- orthorhombic Ca₂Co₂Cu [Immm, no. 71], UUD spin structure: N12 N(E) within ~0.4 eV of EF 0.986 states/eV per atom, spin polarisation near the Fermi level -12.16 %, maximum site-projected spin moment 0.946 μB, ΔE with respect to the parallel-spin start -7.155 meV per Co atom
- tetragonal ZrOS [P4/nmm]: PBEsol volume per atom 13.4 Å3/atom; vs experimental value: ZrOS (P213): volume = 15.40 Å³/atom (diffraction)
- monoclinic Li₃AuZn [C2/c, no. 15], using the Pd₃AuZn cell parameters: LDA N(E) within ~0.2 eV of EF 0.334 states/eV per atom
- rhombohedral Mg₂ScPd₉ [R3̄m, no. 166]: r2SCAN volume per atom 17.0 Å3/atom
- tetragonal K₂GeCl₆ [I4/m, no. 87]: revTPSS volume per atom 26.1 Å3/atom
- orthorhombic KUCuS₃ [Cmcm, no. 63], +0.5% axial strain in the [001] direction: BEEF-vdW N(E) within ~0.4 eV of EF 0.642 states/eV per atom, spin polarisation near the Fermi level 99.61 %, maximum site-projected spin moment 2.058 μB
- 15R-silicon carbide, +1.5% shear, axes [112̄0] and [11̄00]: HSE06 theoretical bandgap 2.75 eV; vs experimental value: unstrained SiC (15R, R3m): band gap = 3.0 eV (indirect)
- β′-molybdenum(VI) oxide, pressurized to 3 GPa: PBEsol theoretical bandgap 1.71 eV; vs experimental value: MoO3 (α, orthorhombic, Pnma) at ambient pressure: optical gap = 3.1 eV (powder, 298 K, approximate, UV-Vis diffuse reflectance)
- Os2Sb2TeS [P-1], -1.2% uniaxial strain along [010]: r2SCAN orientationally averaged effective hole mass (harmonic average) 0.628 m0, E(ε) − E(0) 2.099 meV atom⁻¹, applied uniaxial stress (σ > 0 for tension) -2.697 GPa
- hexagonal RbTiBr₃ [P6₃/mmc, no. 194], -2.4% equibiaxial strain in (112̄0): LDA net magnetic moment μ 0.23 Bohr magnetons per atom
- C8H8OS2 [P-1]: HSE06+D3(BJ) (remark: doubtful: the cell isn't fully relaxed) theoretical Eg (direct) 2.843 eV, orientationally averaged effective hole mass (harmonic average) 4.679 m0
- trigonal In₆Rh₂Pt [P3̄m1, no. 164]: SOGGA11 ΔHf -0.29 eV/atom
- tetragonal HfZrTiO₆ [I4mm, no. 107]: r²SCAN+rVV10 (remark: doubtful: it includes the strain energy of another functional's geometry) ΔHf -3.60 eV/atom
- tetragonal Ag₃BiGa₂Se₆ [I4̄, no. 82]: HSE06 volume per atom 27.4 Å3/atom
- cubic SnS₂ (tin disulfide) [Fd3̄m, no. 227], +2.4% shear, axes [001] and [110]: r2SCAN electron effective mass m* 0.42 m0
- hexagonal Sc₆PtSe₂ [P6̄2m, no. 189]: PBEsol volume per atom 19.5 Å3/atom
- Li2Ba7Sn2P12O40 [P-1]: PBEsol (remark: without LO-TO splitting) highest optical phonon frequency at Γ 1222 cm-1
- monoclinic PtPd₂Zn₆ [C2/m, no. 12], -2.25% biaxial (001) strain at constant perpendicular cell length: SevenNet-l3i5 (machine-learned potential) E(ε) − E(0) 13.42 meV atom⁻¹, average in-plane normal stress (+ tensile, − compressive) -7.006 GPa
- V2Ta3Nb2C7 [R3m], +1.6% uniaxial strain along [0001]: PBEsol theoretical bandgap 0.00 eV
- alpha-PbO2-type germania [Pbcn, no. 60]: r2SCAN ΘD (elastic) 766.1 K; vs experimental value: GeO2 (rutile, P42/mnm): Debye temperature = 773.3 K (293 K, from elastic constants, Hill average of single-crystal elastic constants, ultrasonic pulse)
- trigonal IrGe₄ [P3₁21, no. 152], -4.5% biaxial (0001) strain at constant perpendicular cell length: r2SCAN average nearest-neighbor distance 2.485 angstrom, shortest Ir–neighbor distance in the first coordination shell 2.469 angstrom, distance from Ir to its farthest first-shell neighbor 2.537 angstrom
- monoclinic SnPtO₄ [P2/m, no. 10]: DD-RSH-CAM theoretical bandgap 2.18 eV
- tetragonal Ti₂WCr₃ [P4/mmm, no. 123]: r2SCAN volume per atom 14.3 Å3/atom
- orthorhombic Sn₃SiC [Ima2, no. 46], pressurized to 2 GPa: MS0 (remark: doubtful) N(E) within ~0.2 eV of EF 0.290 states/eV per atom